r2SCAN+rVV10 predicts that CuYSb2 [#129] has a volume per atom of 22.5 Å³ per atom.
DFT-r2SCAN gives VNbAs [#189] a volume per atom of 15.1 Å³ per atom.
r2SCAN+rVV10 gives Al2GeS4 [P-3m1] a volume per atom of 21.2 Å³ per atom.
DFT-r2SCAN gives Os3TmB2 [#191] a volume per atom of 13.1 Å³ per atom.
DFT-HSE06 gives CsSbO4H4 [#5] a volume per atom of 14.2 Å³ per atom.
r2SCAN+rVV10 predicts that Cd3Li5 [#193] has a volume per atom of 19.2 Å³ per atom.
When Hg(IO3)2 (P21) is measured, the volume is 15.72 Å³/atom (diffraction). r2SCAN+rVV10 gives mercury diiodate [#14] a volume per atom of 15.2 Å³ per atom.
Experimentally, YTaO4 (P2/c) has a volume of 12.22 Å³/atom (diffraction). DFT-r2SCAN predicts that M'-type yttrium orthotantalate has a volume per atom of 12.3 Å³ per atom.
Experiment gives NaSnN (P63mc) a volume of 17.44 Å³/atom (220 K, diffraction). rev-vdW-DF2 predicts that NaSnN [P63mc] has a volume per atom of 17.8 Å³ per atom.
DFT-r2SCAN predicts that PtLu [#62] has a volume per atom of 20.7 Å³ per atom.
DFT-r2SCAN gives RhTiP [#62] a volume per atom of 13.7 Å³ per atom.
DFT-r2SCAN predicts that ScZn2 [P6/mmm] has a volume per atom of 17.1 Å³ per atom.
r2SCAN+rVV10 gives RbNaBr2 [Fd-3m] a volume per atom of 32.3 Å³ per atom.
Experimentally, BiI3 (R-3) has a volume of 42.23 Å³/atom (diffraction). r2SCAN+rVV10 gives bismuth(III) iodide [#12] a volume per atom of 43.4 Å³ per atom.
DFT-r2SCAN gives Nb4Pb3O13 [#160] a volume per atom of 15.0 Å³ per atom.
r2SCAN+rVV10 predicts that SnBi4Te7 [#164] has a volume per atom of 34.5 Å³ per atom.
DFT-r2SCAN gives NiPtGe [P4/nmm] a volume per atom of 13.6 Å³ per atom.
DFT-r2SCAN gives Bi4Ba3KO12 [#25] a volume per atom of 16.1 Å³ per atom.
As measured, Na3OCl (Pm-3m) has a volume of 18.18 Å³/atom (diffraction). HSE06+D3 gives Na3OCl [#221] a volume per atom of 16.8 Å³ per atom.
DFT-r2SCAN predicts that MoSc2C2N [#71] has a volume per atom of 11.2 Å³ per atom.
DFT-PBE predicts that Al2GaNi2 [#164] has a volume per atom of 14.0 Å³ per atom.
DFT-r2SCAN gives RaC4O4 [I41/a] a volume per atom of 14.2 Å³ per atom.
r2SCAN+rVV10 predicts that SnKP [#160] has a volume per atom of 29.1 Å³ per atom.
DFT-r2SCAN predicts that Pt3SbP [P4mm] has a volume per atom of 18.3 Å³ per atom.
r2SCAN+rVV10 predicts that HgTl2I4 [#121] has a volume per atom of 38.1 Å³ per atom.
DFT-r2SCAN predicts that Ga2TlCl7 [#5] has a volume per atom of 30.8 Å³ per atom.
DFT-PBEsol gives Ti2BiRbO6 [#146] a volume per atom of 12.6 Å³ per atom.
When Bi2Th (P4/nmm) is measured, the volume is 31.27 Å³/atom (diffraction). DFT-r2SCAN predicts that Bi2Th [#129] has a volume per atom of 32.3 Å³ per atom.
In experiments on Tl2TeO3 (Pban), the volume is 20.17 Å³/atom (298 K, diffraction). DFT-HSE06 predicts that thallium(I) tellurite [#173] has a volume per atom of 25.9 Å³ per atom.
DFT-r2SCAN predicts that Y2O2Te [I4/mmm] has a volume per atom of 19.2 Å³ per atom.
Experimentally, NaBF4 (Cmcm) has a volume of 12.11 Å³/atom (diffraction). DFT-r2SCAN gives NaBF4 [I41/a] a volume per atom of 10.7 Å³ per atom.
r2SCAN+rVV10 gives TaIn2HgSe2 [#187] a volume per atom of 24.2 Å³ per atom.